DFT results

PbZnSSe (space group P63mc), at 3 GPa
functional: HSE06
computed smallest direct gap: 2.252 eV

InGa5P5Sb (space group P3m1, no. 156)
functional: LDA
computed band gap: 0.00 eV

ordered In0.25Ga0.25Al0.5Sb (space group Cm, no. 8)
functional: LDA
hole mass (harmonic mean over directions): 0.090 m_e

PdAu2Zn (space group I-4m2, no. 119)
functional: MACE-MPA-0 (machine-learned potential)
lowest optical phonon at the zone centre (negative if imaginary): 78.26 cm⁻¹

Y3PdGa2 (space group P4/mmm, no. 123)
functional: PBEsol
density of states within about 0.2 eV of the Fermi level: 0.472 states/eV per atom
shear modulus (Hill average): 35.21 GPa
Young's modulus (Hill average): 92.03 GPa
elastic constant C11: 116.3 GPa
elastic constant C12: 63.24 GPa
elastic constant C13: 63.68 GPa

In4NP2Sb (space group P-4m2)
functional: SevenNet-l3i5 (machine-learned potential)
elastic constant C44: 28.59 GPa
Poisson's ratio (Hill average): 0.330
Vickers hardness (empirical estimate): 3.564 GPa
longitudinal speed of sound in a polycrystal: 4.154 km/s
transverse speed of sound in a polycrystal: 2.094 km/s
elastic Debye temperature: 238.0 K

Mg2Zn3CdSe4Te2 (space group P1, no. 1)
functional: PBEsol
remark: doubtful
hole mass (harmonic mean over directions): 0.271 m_e

scandium orthoniobate (ScNbO4) (space group F-43m, no. 216)
functional: DD-r2SCANH
computed smallest direct gap: 8.779 eV
experiment: ScNbO4 (P2/c): optical gap = 4.8 eV (from a fit with excitons, not a Tauc plot, at room temperature, by diffuse reflectance, on a powder)

HfPt2SSe5 (space group P3m1, no. 156)
functional: MS0
computed smallest direct gap: 1.069 eV

Mg2Pb3S3Se2 (space group R-3m, no. 166), under biaxial strain of -1% in the (10-10) plane
functional: PBEsol
volume: 23.2 Å³ per atom

Nb6CN5 (space group Amm2, no. 38)
functional: PET-MAD-S 1.6 (machine-learned potential)
formation energy: -1.13 eV per atom

Co2HfSi2 (space group I4/mmm)
functional: r2SCAN+rVV10
density of states within about 0.2 eV of the Fermi level: 0.420 states/eV per atom

Li2ReCl6 (space group R-3, no. 148)
functional: DD-r2SCANH
net magnetic moment: 0.33 μB per atom

LaPt2Al (space group R-3m, no. 166)
functional: r2SCAN
resistivity at 300 K: 19.0 μΩ cm

theta-Al2O3 (space group C2/m), +2% biaxial strain in the (001) plane
functional: r2SCAN
lattice constant a: 12.04 Å
lattice constant b: 2.968 Å
lattice constant c: 5.576 Å
density: 3.507 g/cm³
mean distance to the nearest neighbour: 1.795 Å
shortest distance from Al to its first shell of neighbours: 1.755 Å
experiment: Al2O3 (C2/m): a = 11.795, b = 2.91, c = 5.621 Å (powder, diffraction structure refinement, on the paper's own axes); unstrained Al2O3 (θ, monoclinic, C2/m): density = 3.56 g/cm³

wurtzite zinc telluride (space group P63mc, no. 186), +0.75% [11-20] uniaxial strain
functional: r2SCAN
mean transverse strain: -0.206 %